DFT results

As measured, unstrained Al (Fm-3m) has a plasma energy of 14.98 eV, a plasma energy of 12.5 eV (298 K, intraband Drude strength, optical), a plasma energy of 14.8 eV and a product of resistivity and mean free path of 7.6 10⁻¹⁶ Ω m² (single crystal, by Fuchs' model, residual resistivity against thickness).
Q: What does r2SCAN meta-GGA give for fcc Al (uniaxial strain ∥ [111]: -2.4%)?
A: The density of states within about 0.2 eV of the Fermi energy is 0.345 states/eV per atom, the mean Fermi velocity ⟨vF⟩ is 15.41 10⁵ m/s, the isotropically averaged Drude plasma energy is 12.37 eV, the free-carrier plasma energy in the ab plane is 12.54 eV, the free-carrier plasma energy in the c direction is 12.02 eV and the orientation-averaged ρλ product is 5.418 10⁻¹⁶ Ω m².

Q: What does mBEEF give for SrPdF6 (space group R-3m)?
A: The calculated minimum direct band gap is 2.818 eV.

Task: estimate the r2SCAN meta-GGA result for MoCuNi2 (space group I4/mmm) (remark: doubtful).
Answer: free-carrier plasma energy in the c direction 3.509 eV

Q: What does DFT (PBEsol) give for MgYCu2Si2 (space group P-3m1) (in the unit cell of MgYPt2Si2)?
A: The c-axis resistivity scaling figure of merit (ρ0λ) is 11.57 10⁻¹⁶ Ω m².